ZrN (space group Fm$\bar{3}$m, cubic) (on the lattice of InN) was studied in GGA-PBE, where its bulk modulus equals 184 GPa. Experimentally, unstrained ZrN (Fm-3m) has a bulk modulus of 216 GPa (single crystal, from measured single-crystal elastic constants).
Co3Cu3Cd2N2 (space group P-4m2) (+1.6% biaxial strain in the (001) plane) was studied in r²SCAN, where its calculated band gap equals 0.0 eV.
Within revTPSS, SrCaSn$_2$O$_6$ (space group Fm$\bar{3}$m, cubic) is found to have a hole mass (harmonic mean over directions) of 0.983 m_e.
Within DFT-LDA, SrMn$_2$SbBi (space group P3m1, trigonal) is found to have a largest spin moment on one atom of 3.368 μB.
orthorhombic SiSe$_2$ (-0.5% biaxial strain in the (100) plane) was studied in DFT-LDA, where its hole mass (harmonic mean over directions) equals 1.102 m_e, its energy relative to the unstrained cell equals 0.268 meV/atom and its mean in-plane stress, positive in tension equals -0.329 GPa.
Within SevenNet-0 (machine-learned potential), KBiO$_2$ (space group R$\bar{3}$m, rhombohedral) is found to have an energy of formation of -1.4 eV per atom.
Within r²SCAN, Fe2P-type Pd$_2$Si (remark: doubtful: it includes the strain energy of another functional's geometry) is found to have an energy of formation of -0.7 eV per atom. When it is measured, the formation enthalpy is -240.2 kJ/mol.
Within r2SCAN+D3(BJ), GeC (space group P$\bar{6}$m2, hexagonal) is found to have an energy of formation of 1.6 eV per atom.
W$_4$Se$_3$Te$_5$ (space group P3m1, trigonal) (+1.6% biaxial strain in the (0001) plane) was studied in rev-vdW-DF2, where its strain normal to the (0001) plane equals -0.746 %.
Ga$_2$AlN$_3$ (space group Cm, monoclinic) was studied in HSE06@PBE, where its calculated band gap equals 3.9 eV. Experimentally, Ga2AlN3 (alloy, P63mc) has a band gap of 4.09 eV (film, photoluminescence peak).
Within rev-vdW-DF2, HfSn$_2$Se$_6$ (space group P$\bar{3}$m1, trigonal) is found to have a density of 6.336 g/cm³, a mean distance to the nearest neighbour of 2.719 Å, a lattice constant a of 3.817 Å, a lattice constant c of 18.48 Å and a mean distance from the Sn site to its 6 nearest neighbours of 2.732 Å.
Within PBE+D3(BJ), 1T-SnS$_2$ is found to have a volume of 22 Å³ per atom.
Within PBE+D3, zinc-blende AlP (space group F$\bar{4}$3m, cubic) is found to have a static permittivity of 10. Experimentally, AlP (F-43m) has a static permittivity of 9.8 (zincblende).
Within GGA-PBE, scheelite-type ZrSiO$_4$ is found to have a calculated band gap of 4.2 eV. As measured, ZrSiO4 (I41/amd) has a band gap of 7.1 eV (estimate from synchrotron-excited luminescence spectra).
Ga$_2$AlInAs$_3$Sb (space group Pmm2, orthorhombic) (-4.5% biaxial strain in the (010) plane, other dimensions held) was studied in MACE-MPA-0 (machine-learned potential), where its energy relative to the unstrained cell equals 47.52 meV/atom and its mean in-plane stress, positive in tension equals -7.112 GPa.
Within DFT-LDA, Cd$_2$SeTe (space group P$\bar{4}$m2, tetragonal) is found to have an energy of formation of -0.4 eV per atom.
Within RPBE, Co2GaAl (space group P4/mmm) (-1% biaxial strain in the (110) plane) is found to have a density of states within about 0.2 eV of the Fermi level of 0.537 states/eV per atom, a mean Fermi velocity of 2.495 10⁵ m/s, an energy relative to the unstrained cell of 2.661 meV/atom and a mean in-plane stress, positive in tension of -3.603 GPa.
Within vdW-DF-cx, a 2D sheet of GeZrBi$_2$Br$_2$ (remark: doubtful) is found to have a density of states within about 0.2 eV of the Fermi level of 0.536 states/eV per atom.
CuAu-I-type Ga$_2$AsSb was studied in GGA-PBEsol (remark: without LO-TO splitting), where its top optical phonon equals 235 cm⁻¹.
La$_2$LuAlO$_6$ (space group R$\bar{3}$, rhombohedral) was studied in GGA-PBE, where its volume equals 13 Å³ per atom.
Sn$_2$Ga$_2$Te$_5$ (space group P$\bar{3}$m1, trigonal) was studied in r2SCAN+rVV10, where its volume equals 29 Å³ per atom.
Within GGA-PBEsol, Nb2O5 (space group Cmmm) is found to have a volume of 14 Å³ per atom. Experimentally, Nb2O5 (C2/c) has a volume of 11.91 Å³/atom (diffraction).
ZrVWC2 (space group R3m) (+1.2% biaxial strain in the (0001) plane) was studied in GGA-PBEsol, where its energy relative to the unstrained cell equals 4.236 meV/atom and its mean in-plane stress, positive in tension equals 4.736 GPa.
Within GGA-PBEsol, TiSiO$_4$ (space group P2, monoclinic) (+0.75% uniaxial strain along [010]) is found to have an energy relative to the unstrained cell of 0.063 meV/atom and a uniaxial stress, positive in tension of 0.271 GPa.
PdNi$_2$ (space group Immm, orthorhombic) (-0.75% uniaxial strain along [001]) was studied in AM05, where its density of states within about 0.2 eV of the Fermi level equals 1.740 states/eV per atom, its mean Fermi velocity equals 2.309 10⁵ m/s, its spin polarisation near the Fermi level equals -82.07 % and its largest spin moment on one atom equals 0.746 μB.
SnPtS$_2$Se$_2$ (space group P3m1, trigonal) was studied in HSE06@PBE, where its calculated band gap equals 0.7 eV.
Within GGA-PBE, CaTa2O6 (space group P42/mnm) is found to have a hole mass (harmonic mean over directions) of 2.466 m_e.
TiNbGa2 (space group Pmmm) was studied in DFT-LDA, where its volume equals 15 Å³ per atom.
A sheet of MnMgSSe was studied in DFT-LDA (remark: not the ground state), where its net moment equals 1.2 μB per atom.
Gd$_2$Rh$_2$CdSn$_3$ (space group Cmcm, orthorhombic) was studied in PBE+U, where its volume equals 23 Å³ per atom.
Within vdW-DF2, Mg$_3$Zn$_5$O$_8$ (space group C2, monoclinic) is found to have an energy of formation of -2.2 eV per atom.
CuSn4 (space group Ccce) (-1% uniaxial strain along [010]) was studied in CHGNet 0.3.0 (machine-learned potential), where its volume equals 25 Å³ per atom.